DFT results

a Hf<sub>2</sub>V<sub>2</sub>CN<sub>3</sub>(010) slab (space group #12) (film thickness 4.6 Å) was studied in DFT (r2SCAN), where its work function φ equals 3.58 eV.
Within DFT-PBE, a 4H-Ag(0001) slab (space group #194) (film thickness 7.2 Å) is found to have a work function φ of 4.45 eV. Measurements on Ag (fcc, Fm-3m) find a work function of 4.26 eV.
a C54 TiSi<sub>2</sub>(001) slab (space group #70) (film thickness 10.6 Å) was studied in PW91, where its work function φ equals 3.72 eV. Measurements on TiSi2 (Fddd) find a work function of 4.53 eV (photoemission in ultrahigh vacuum).
a MoAl<sub>12</sub>(001) slab (space group #204) (film thickness 7.6 Å) was studied in DFT (LDA), where its work function φ equals 4.19 eV.
Within DFT-PBEsol, a HfCu(110) slab (space group #221) (film thickness 6.8 Å) is found to have a work function φ of 4.11 eV.
a Pt<sub>2</sub>Sn<sub>3</sub>(0001) slab (space group #194) (film thickness 6.5 Å) was studied in DFT-PBEsol, where its work function φ equals 3.93 eV.
a FeSb(10-10) slab (space group #194) (film thickness 13.7 Å) was studied in DFT-PBEsol, where its work function φ equals 4.64 eV.
Within PBE+D3(BJ), a 2D slab of ZrSeTe (space group #156) (number of layers: 1) is found to have a work function φ of 4.87 eV.
a MnP-type PtSi(010) slab (film thickness 5.4 Å) was studied in DFT (LDA), where its work function φ equals 4.98 eV. Experimentally, PtSi (Pnma) has a work function of 5.4 eV (300 K).
A thin (11-20)-oriented layer of ordered Sc<sub>0.5</sub>In<sub>0.5</sub>N (thickness ≈ 8 Å, indexed as {110} in the underlying cubic cell, Sb substituted for the outermost N) was studied in DFT-PBE, where its work function φ equals 4.10 eV.
The (001) surface of α-Sr2VO4 (space group I4/mmm) (12.6 Å film) was studied in DFT-PBE, where its work function φ equals 1.79 eV.
A thin (110)-oriented layer of MoNiSi (slab thickness of about 10 Å, indexed in the ordered cell, Mo atoms nearest the surface replaced with V) was studied in DFT-PBE, where its work function φ equals 4.59 eV.
a VCoCu(010) slab (space group #44) (film thickness 10.5 Å) was studied in DFT-PBEsol, where its work function φ equals 4.59 eV.
Within DFT-PBE, the (10-10) surface of AuCuSn2 (space group P-3m1) (14.9 Å film) is found to have a work function φ of 4.21 eV.
Within DFT-PBEsol, an omega-phase Ti(0001) slab (film thickness 7.5 Å) is found to have a work function φ of 3.79 eV. As measured, Ti (P63/mmc) has a work function of 4.45 eV ((0001) face).
a NbSiAs(100) slab (space group #129) (film thickness 13.9 Å) was studied in DFT (r2SCAN), where its work function φ equals 4.42 eV.
Within DFT-PBEsol, a Zr<sub>3</sub>WRu<sub>2</sub>Si<sub>3</sub>(010) slab (space group #38) (film thickness 5.9 Å) is found to have a work function φ of 4.01 eV.
Within DFT-PBEsol, a CuBi<sub>2</sub>(101) slab (space group #140) (film thickness 11.0 Å) is found to have a work function φ of 4.08 eV.
Within DFT-PBEsol, a thin (110)-oriented layer of NiAl (~8 Å thick, outermost Al replaced by Pt) is found to have a work function φ of 5.23 eV.
a NbV(010) slab (space group #65) (film thickness 9.3 Å) was studied in DFT-PBEsol, where its work function φ equals 4.14 eV.
Within hybrid DFT (HSE06), an OsRuAl<sub>4</sub>(100) slab (space group #12) (film thickness 8.4 Å) (remark: doubtful: the k-mesh, or the interpolation on it, may be too coarse) is found to have a work function φ of 3.03 eV.
an ordered Hf<sub>0.5</sub>Zr<sub>0.5</sub>N(10-10) slab (space group #166) (film thickness 4.6 Å) was studied in DFT-PBE, where its work function φ equals 3.41 eV.
Within DFT-PBE, a TiTaGe<sub>2</sub>(010) slab (space group #38) (film thickness 7.5 Å) is found to have a work function φ of 3.78 eV.
Within DFT-PBE, the (001) surface of Ru2Pt (space group Immm) (4.1 Å film) is found to have a work function φ of 4.24 eV.